DFT results

formula  symmetry  case  theory  theoretical VBM–CBM gap [eV]  expt.
Re2PbO6  No. 166  uniaxial [0001] strain of -1.2%  r²SCAN  0.0  -
Ge2SiN4  R3m  -  WC  1.9  -
ZnMgO2  No. 156  P = 4 GPa  PBEsol  1.8  ZnMgO2 (alloy, P63mc): band gap = 4.5 eV (film)
Rb2KBiF6  Fm-3m  -  HSE03  5.9  -
PbPdAg2O4  No. 119  -  AM05  0.0  -
fluorite-type SiO2  No. 225  -  PBE0  4.2  SiO2 (α-quartz, P3121): band gap = 8.9 eV
InVCSn  P3m1  at 1.5 GPa  PBEsol  0.0  -
demicheleite-(Cl) (BiSCl)  -  -  r²SCAN  2.1  band gap = 1.89 eV (experimental value quoted from Springer Materials)
Al2Ga2CdMgO8  No. 44  uniaxial [100] strain of -2%  HSE06@PBE  4.4  -
Nb3HfN4  No. 166  P = 4 GPa  AM05  0.0  -
SnZrSr2O6  No. 38  -  PBE  2.4  -
SnO2  No. 155  -  HSE06@PBE  3.7  SnO2 (P42/mnm): band gap = 3.5 eV (approximate)